* NbCoSi (F4̄3m): PET-OMat-S (machine-learned potential) polycrystalline P-wave velocity 7.070 km/s, transverse sound velocity v_t of the polycrystalline aggregate 3.799 km/s, Debye temperature Θ_D from the average sound velocity 512.1 K
* In₂SeSH₂ (Pm), 2/2 SL: PET-OMAD-S+D3(BJ) (machine-learned potential) (remark: doubtful: it relaxed to a cell whose proportions differ from the given one's by over 8%) volume per atom 20.9 Å³ per atom
* Ta₈MnFeP₂ (P422), 1/1 SL: LDA total magnetic moment per atom 0.05 Bohr magnetons per atom
* Cu₂As₂SeS (P2₁/c), 2/2 SL: HSE06 (remark: doubtful) calculated energy gap 0.46 eV
* GaTeSiAs, two-dimensional (2D) nanosheet, bilayer, 0° twist, Te atop Te: rev-vdW-DF2 calculated energy gap 0.66 eV
* RbKBa₂P₂ (P4̄m2), 1/1 SL: r2SCAN conduction-band effective mass 0.28 mₑ
* ScHf₂As (Cmcm): r2SCAN volume per atom 20.5 Å³ per atom
* W₆SnPb (Pm3̄), 1/1 SL: optPBE-vdW transverse sound velocity v_t of the polycrystalline aggregate 2.280 km/s, Debye temperature Θ_D from the average sound velocity 293.5 K
* rock-salt SrO (Fm-3m): r2SCAN directionally averaged hole effective mass (harmonic mean) 0.884 mₑ, G_Hill 59.96 GPa, polycrystalline Young's modulus (Hill) 148.2 GPa, elastic constant C11 185.1 GPa, elastic constant C12 47.95 GPa, elastic constant C44 54.83 GPa; vs lab value: shear modulus = 59 GPa (rocksalt), Young's modulus = 143 GPa (cubic, polycrystal, 293 K, isotropic average from single-crystal data), C11 = 173 GPa (NaCl type, single crystal, 298 K), C12 = 45 GPa (ultrasonic pulse-echo), C44 = 55.6 GPa (rocksalt)
* LaPt₂Ga₂ (P4/nmm): r2SCAN E_form -1.09 eV per atom
* Pt₂CuAl₃ (Cmmm): PET-OMat-S (machine-learned potential) Debye temperature Θ_D from the average sound velocity 284.1 K
* FeCoRuGe (P3m1), 3/3 SL: r2SCAN volume per atom 12.5 Å³ per atom
* AlInSe2 (Pmmn), 2 + 2 superlattice: r2SCAN volumetric mass density 5.020 g cm⁻³, average nearest-neighbor distance 2.614 Å, lattice parameter a 3.625 Å, unit-cell parameter b 5.654 Å, c lattice constant 9.674 Å, average distance between In and its 6 nearest neighbours 3.296 Å
* Y3GaN (Pm-3m): LDA density of electronic states g(E) within roughly 0.4 eV on either side of the Fermi level 0.366 states/eV per atom
* CoNiCuSn (Amm2), 1/1 SL: r2SCAN density of electronic states g(E) within roughly 0.4 eV on either side of the Fermi level 0.640 states/eV per atom, degree of spin polarisation around E_F -40.46 %, largest single-site spin moment (m_max) 1.452 μ_B
* Ga₂TeSe, two-dimensional (2D) nanosheet: PBEsol+D3(BJ) (remark: doubtful) ionization energy 4.98 eV
* PtMg₃ (Pm3̄m): HSE06 calculated energy gap 0.00 eV
* YHf₂C₃ (P3̄m1): r2SCAN volumetric mass density 9.820 g cm⁻³, average nearest-neighbor distance 2.345 Å, lattice parameter a 3.360 Å, c lattice constant 8.335 Å, average distance between C and its 6 nearest neighbours 2.389 Å
* FeRuSi4 (Pmma), 2 + 2 superlattice: SCAN volume per atom 13.1 Å³ per atom
* Ag₂In₂SeSTe₂ (R3m), 1/1 SL: MACE-MPA-0 (machine-learned potential) G_Hill 8.40 GPa, polycrystalline Young's modulus (Hill) 23.60 GPa, elastic constant C11 56.71 GPa, elastic constant C12 40.36 GPa, elastic constant C13 31.10 GPa, elastic constant C33 55.18 GPa
* Zn₂Hg₄TeSSe₄ (Cm), 1/1 SL: PBEsol volume per atom 26.9 Å³ per atom
* Ni₄Si (I4/m): r2SCAN density of electronic states g(E) within roughly 0.4 eV on either side of the Fermi level 1.123 states/eV per atom
* Li₄ReWS₆ (R3̄), 1/1 SL: PBEsol density of electronic states g(E) within roughly 0.4 eV on either side of the Fermi level 0.480 states/eV per atom
* BaMgBiH (P4/nmm): HSE06 directionally averaged hole effective mass (harmonic mean) 0.274 mₑ
* Ta₆FeRu (C2/m), 2/2 SL: HSE06 volume per atom 16.4 Å³ per atom
* Nb5RuSiGe (P-4m2), 2 + 2 superlattice: r2SCAN+D3(BJ)-ATM volume per atom 15.9 Å³ per atom
* Bf-titanium monoboride: PBEsol volume per atom 10.4 Å³ per atom; vs lab value: TiB (Pnma): volume = 10.67 Å³/atom (diffraction)
* CePt₄ (I4/mmm): optPBE-vdW density of electronic states g(E) within roughly 0.4 eV on either side of the Fermi level 2.027 states/eV per atom
* Sr2Fe2BiAsN (Cm), 1 + 1 superlattice: PBEsol (remark: not the ground state; doubtful) volumetric mass density 7.043 g cm⁻³, average nearest-neighbor distance 2.228 Å, lattice parameter a 11.32 Å, unit-cell parameter b 4.046 Å, c lattice constant 7.320 Å, β (conventional cell) 124.6 degrees
* AgIn₃SbAsSe₂ (Pmm2), 1/1 SL: r2SCAN+rVV10 (remark: doubtful: it includes the strain energy of another functional's geometry) E_form -0.36 eV per atom
* MoIr₂Ga (P4/mmm): PET-OMat-S (machine-learned potential) G_Hill 121.4 GPa, polycrystalline Young's modulus (Hill) 313.8 GPa, elastic constant C11 475.7 GPa, elastic constant C12 128.9 GPa, elastic constant C13 177.3 GPa, elastic constant C33 358.9 GPa
* Ru2CoNi2Al3 (R3m): LDA (remark: doubtful: it includes the strain energy of another functional's geometry) E_form -0.47 eV per atom